Crystal  Space group  Case  Method  Remark  Result  experimental value
ZnSn2Cd2Se5  No. 160  pressurized to 1.5 GPa  hybrid DFT (HSE06)  -  computed band gap 0.0 eV  -
TiMnSb2  No. 164  using the MnHfSb2 cell parameters  hybrid DFT (HSE06)  -  computed band gap 0.0 eV  -
SnMoS4  I41md  -  mBEEF  -  density of states within about 0.4 eV of the Fermi level 0.464 states/eV per atom  -
AlGaBAs2P  No. 1  P1-type order, 50% pairs of dissimilar atoms  TM  -  computed band gap 0.6 eV  -
shandite Sn2Co3S2  -  -  DFT (LDA)  -  net moment 0.1 μB/atom  saturation moment per atom 0.13 μB (shandite)
RhMgCa2O6  No. 148  -3.6% biaxial strain parallel to (0001), zero out-of-plane strain  DFT-PBEsol  not the ground state  density of states within about 0.2 eV of the Fermi level 0.658 states/eV per atom; largest spin moment on one atom 0.000 μB  -
Hg2Cd2MgSe5  No. 5  -  hybrid DFT (HSE06)  -  energy of formation -0.7 eV/atom  -
Ge3Si6C  No. 160  -  DFT (r2SCAN)  -  volume 19 Å³/atom  -
AlAu2Cu5  No. 139  -  MACE-MPA-0 (machine-learned potential)  -  lowest optical phonon at the zone centre (negative if imaginary) 60.35 cm⁻¹  -
U2Fe3Si  P63/mmc  -  hybrid DFT (HSE06)  doubtful: it includes the strain energy of another functional's geometry  energy of formation 0.3 eV/atom  -
bcc Nb  -  (110) in-plane biaxial strain of -0.8%  GFN1-xTB (tight binding)  -  volume 19 Å³/atom  unstrained Nb (Im-3m): volume 18.07 Å³/atom (diffraction)
Ni4Nb2TaHfSi8  No. 107  collinear AFM, moments changing sign from one (110) plane to the next  hybrid DFT (HSE06)  -  net moment 0.0 μB/atom  -
VF3  No. 12  -  rVV10  -  net moment 0.5 μB/atom  -
ZnHgSSe  No. 186  -  DFT-PBEsol  doubtful: the gap is so narrow that the bands may be inverted  hole mass (harmonic mean over directions) 0.089 m_e  -
Pb2GeBr6  No. 166  -  rev-vdW-DF2  -  shear modulus (Hill average) 8.33 GPa; Young's modulus (Hill average) 21.61 GPa; elastic constant C11 33.24 GPa; elastic constant C12 11.59 GPa; elastic constant C13 12.71 GPa  -
AlFeCu2  No. 225  -  WC  not the ground state  density of states within about 0.2 eV of the Fermi level 1.139 states/eV per atom; mean Fermi velocity 2.467 10⁵ m/s; spin polarisation near the Fermi level -72.78 %; largest spin moment on one atom 2.511 μB  -
CdZn6Se7  R3m  +1.5% biaxial strain in the (0001) plane  PET-OMat-S (machine-learned potential)  -  volume 25 Å³/atom  -
scheelite-type ZnSrF4  -  (100) in-plane biaxial strain of +1%  DFT (r2SCAN)  -  onset of strong absorption (10 per μm) 7.079 eV; reflectance at 589 nm 3.730 %; refractive index at 589 nm 1.479; extinction coefficient at 589 nm 0.000; refractive index at 193 nm 1.657; extinction coefficient at 193 nm 0.088  unstrained ZnSrF4 (I41/a): refractive index 1.455 (at 589 nm, mean index of uniaxial crystal)
GaInLi2S4  No. 121  -  PBE0  -  computed smallest direct gap 3.848 eV; median energy of the optical transitions 8.381 eV  -
PbNbTiHf  No. 99  -  hybrid DFT (HSE06)  -  computed band gap 0.0 eV  -
Pt4Ba2GeSb3  No. 115  +2.4% biaxial strain parallel to (110), zero out-of-plane strain  DFT-PBEsol  -  energy relative to the unstrained cell 16.04 meV/atom; mean in-plane stress, positive in tension 4.475 GPa  -
Zn3HgCdSe5  No. 160  -  MACE-MPA-0 (machine-learned potential)  -  volume 26 Å³/atom  -
C16H4F6P2Se2  No. 2  pressurized to 6 GPa  optB88-vdW  -  hole mass (harmonic mean over directions) 1.414 m_e  -
SnTe  No. 221  pressurized to 4 GPa  DFT-PBEsol  -  density of states within about 0.2 eV of the Fermi level 0.646 states/eV per atom; mean Fermi velocity 9.221 10⁵ m/s  -